In experiments on Pd3Ta (I4/mmm), the volume is 15.01 Å³/atom (diffraction). Pd3Ta (space group R-3m) was studied in r²SCAN, where its volume equals 15.3 A^3/atom.